Calculated properties

Task: estimate the PET-OMAD-S (machine-learned potential) result for Bi1 Ca2 P2 Sb1 Sr2 Zn2 [Cm].
Answer: V/N 25.9 Å³ per atom

Task: estimate the DFT (LDA) result for Ge8 Pb3 Sn1 [Pmm2] (under 1 GPa).
Answer: V/N 27.1 Å³ per atom

Q: What does HSE03 give for L12 titanium trialuminide ((001) in-plane biaxial strain of +1%)?
A: The V/N is 15.7 Å³ per atom.

Q: What does DFT (LDA) give for ordered CuAlS0.5Se1.5 [C2]?
A: The V/N is 20.1 Å³ per atom.

Task: estimate the SCAN+rVV10 result for Cd5 Hg1 S3 Se3 [P3m1].
Answer: V/N 26.7 Å³ per atom

Q: What does DFT-PBEsol give for Ca1 Cd1 Cu4 O6 [Pmm2] ((100) in-plane biaxial strain of -1.5%)?
A: The V/N is 11.7 Å³ per atom.

Q: What does OFR2 give for Ca1 Cs2 Te2 [Ibam]?
A: The V/N is 48.2 Å³ per atom.

Task: estimate the GFN1-xTB (tight binding) result for palladium.
Answer: V/N 15.8 Å³ per atom
In the lab, it shows a volume of 14.75 Å³/atom (diffraction).

Q: What does LAK give for As1 Cs1 Ga1 H1 [P3m1]?
A: The V/N is 25.8 Å³ per atom.

Task: estimate the DFT (r2SCAN) result for weberite-type La3TaO7 (under uniaxial strain of -3% in the [010] direction).
Answer: V/N 14.7 Å³ per atom

Q: What does DFT-PBEsol give for Hg3 I3 N1 [Pm]?
A: The V/N is 30.2 Å³ per atom.

Q: What does DFT (r2SCAN) give for FeCo3Ni2 [P2/m]?
A: The V/N is 10.9 Å³ per atom.

Q: What does rVV10 give for ordered Cd0.5Hg0.5O [P63/mmc]?
A: The V/N is 17.3 Å³ per atom.
Experiment gives Cd0.5Hg0.5O (C2/m) a volume of 15.04 Å³/atom (diffraction).

Q: What does DFT (LDA) give for Ir1 Rh1 Ta1 Zn1 [I-4m2] (under uniaxial strain of -0.75% in the [001] direction)?
A: The V/N is 14.2 Å³ per atom.

Task: estimate the hybrid DFT (HSE06) result for TiAl2 [Cmmm] (-2% biaxial strain in the (100) plane).
Answer: V/N 15.2 Å³ per atom
When unstrained TiAl2 (Cmmm) is measured, the volume is 16.09 Å³/atom (diffraction).

Task: estimate the rVV10 result for MgAcSnBr [R-3m].
Answer: V/N 33.3 Å³ per atom

Q: What does DFT-PBEsol give for Ag1 In1 S1 Se1 [Pm]?
A: The V/N is 25.7 Å³ per atom.

Q: What does DFT (r2SCAN) give for Br4 Cd1 Cl2 Ir1 Rb1 [C2] ((100) in-plane biaxial strain of +3.6%)?
A: The V/N is 33.9 Å³ per atom.

Task: estimate the DFT-PBEsol result for Ca1 Mg1 Se2 [R3m].
Answer: V/N 30.1 Å³ per atom

Task: estimate the r2SCAN+D3(BJ)-ATM result for Ag3 K1 Se4 Sn1 [P-43m].
Answer: V/N 31.4 Å³ per atom

Task: estimate the DFT-PBEsol result for ordered Si0.25Ge0.75 [R3m] ((0001) in-plane biaxial strain of -1.5%).
Answer: V/N 21.5 Å³ per atom

Q: What does r2SCAN+SOC give for Ag1 Ba1 In1 Mg2 [I4mm]?
A: The V/N is 28.4 Å³ per atom.

Q: What does DFT-PBEsol give for monoclinic CaGe2O5 (under uniaxial strain of -2% in the [010] direction)?
A: The V/N is 11.3 Å³ per atom.
In experiments on unstrained CaGe2O5 (P1), the volume is 11.28 Å³/atom (diffraction).

Task: estimate the vdW-DF3-opt1 result for Ag2HgSnS4 [I-42m].
Answer: V/N 24.2 Å³ per atom

Task: estimate the N12 result for Pt3 W1 [Pm-3m].
Answer: V/N 15.2 Å³ per atom

Task: estimate the DFT (r2SCAN) result for NiAs-type titanium(II) sulfide.
Answer: V/N 14.8 Å³ per atom
Experiment gives it a volume of 15.18 Å³/atom (diffraction).

Q: What does DFT (LDA) give for Au1 Ga1 Mg1 Y1 [F-43m] (under uniaxial strain of -1% in the [110] direction)?
A: The V/N is 19.1 Å³ per atom.

Q: What does rVV10 give for PoTeSe4 [P2/m]?
A: The V/N is 29.4 Å³ per atom.

Q: What does vdW-DF give for Au8 Ni1 Pt1 [P4/m]?
A: The V/N is 17.9 Å³ per atom.

Task: estimate the DFT-PBEsol result for Cl6 Rb2 Si1 [Fm-3m].
Answer: V/N 26.2 Å³ per atom

Task: estimate the DFT-PBEsol result for Ir3 O8 W1 [R-3].
Answer: V/N 9.7 Å³ per atom

Task: estimate the BEEF-vdW result for Li2 Pd1 Y3 [P4/mmm].
Answer: V/N 24.1 Å³ per atom